DFT results

Compound & Space group & System & lab value & Functional & Remark & Result \\
\hline
ZrTiP2Cl2 & - & sheet, +0.5% biaxial strain in its plane & - & DFT (PBEsol) & doubtful & work function 5.5 eV \\
Co$_{4}$Ti$_{4}$Ge$_{7}$ & I4/mmm & - & - & DFT (PBE) & - & lattice constant a 12.88 Å; lattice constant c 5.094 Å \\
Mg$_{2}$AsI & R3m & - & - & DFT (PBEsol) & doubtful & lattice constant c 22.15 Å \\
B$_{2}$NP & P$\bar{6}$m2 & - & - & PBE+D3(BJ) & - & bulk modulus 91 GPa \\
CrCoSeTe & P3m1 & - & - & MACE-MPA-0 (machine-learned potential) & without LO-TO splitting & highest zone-center phonon 178 cm-1 \\
LaYCr$_{2}$O$_{6}$ & R3 & ε = +2% along [0001], all other strain components zero & - & DFT (PBEsol) & - & theoretical band gap 1.5 eV \\
HfNbV2S8 & P2/m & - & - & DFT-LDA & doubtful: the cells may be in different spin or electronic states, so their differences needn't come from the stated change & density of states within about 0.4 eV of the Fermi level 0.620 states/eV per atom \\
HfGeO4 & Cmmm & +2% biaxial strain in the (001) plane, other dimensions held & - & HSE06@PBE & - & theoretical band gap 3.4 eV \\
BaSrZr$_{2}$O$_{6}$ & P4/mmm & - & - & SevenNet-l3i5 (machine-learned potential) & - & volume 15 Å³/atom \\
Al$_{3}$As$_{2}$Sb & I$\bar{4}$m2 & at the lattice parameters of Ga$_{3}$As$_{2}$Sb & - & DFT (PBE) & - & lowest optical phonon at the zone centre (negative if imaginary) 72.38 cm⁻¹ \\
InAlAsP & Pmm2 & - & - & DFT (PBEsol) & - & volume 24 Å³/atom \\
InBeP & P4/nmm & - & - & PET-OMat-S (machine-learned potential) & - & formation energy -0.1 eV/atom \\
cubic cadmium sulfide & F$\bar{4}$3m & - & volume 24.81 Å³/atom (diffraction) & CHGNet 0.3.0 (machine-learned potential) & - & volume 26 Å³/atom \\
B20 CoSi & P213 & -4.5% biaxial strain in the (001) plane & - & DFT (PBEsol) & - & lowest optical phonon at the zone centre (negative if imaginary) 197.4 cm⁻¹ \\
orthorhombic calcium chloride & Pnnm & +1% biaxial strain parallel to (100) & - & DFT (PBEsol) & - & energy relative to the unstrained cell 0.577 meV/atom; mean in-plane stress, positive in tension 0.396 GPa \\
BaMoP$_{2}$O$_{8}$ & C2/m & - & ordered moment 1.42 μB (for Mo, with a calculated covalent form factor, at 1.5 K, by neutron diffraction, on a powder) & DFT-LDA & doubtful: differences from other cells or methods may come from unequal k-meshes, smearings or other settings & largest spin moment on one atom 1.009 μB \\
SnO & - & sheet, +6% biaxial strain in its plane & - & DFT (PBE) & - & theoretical smallest direct gap 2.211 eV \\
chromium sulfide bromide (CrSBr) & - & isolated sheet & - & DFT (PBEsol) & - & hole mass (harmonic mean over directions) 0.369 m_e; largest spin moment on one atom 2.677 μB \\
Pb$_{6}$SSe$_{5}$ & C2/m & at a pressure of 2 GPa & - & DFT (PBE) & - & volume 28 Å³/atom \\
TiNbN$_{2}$ & P4/mmm & under uniaxial strain of -0.5% in the [110] direction & - & DFT (PBE) & - & density of states within about 0.2 eV of the Fermi level 0.449 states/eV per atom; mean Fermi velocity 8.105 10⁵ m/s; energy relative to the unstrained cell 0.592 meV/atom; uniaxial stress, positive in tension -3.167 GPa \\
Cs$_{2}$KInI$_{6}$ & Fm$\bar{3}$m & - & - & PBE0@PBE & - & theoretical band gap 2.9 eV \\
zinc silicon nitride (ZnSiN$_{2}$) & R3m & - & - & r2SCAN meta-GGA & - & density 4.811 g/cm³; mean distance to the nearest neighbour 1.775 Å; lattice constant a 3.055 Å; lattice constant c 15.56 Å; mean distance from the Zn site to its 4 nearest neighbours 1.979 Å \\
GaAlAsSb & R3m & - & - & DFT-LDA & doubtful & electron effective mass 0.10 m_e \\
AgLaI$_{4}$ & Pmc2$_{1}$ & at the lattice parameters of NaLaI$_{4}$ & - & DFT-LDA & - & theoretical band gap 1.7 eV \\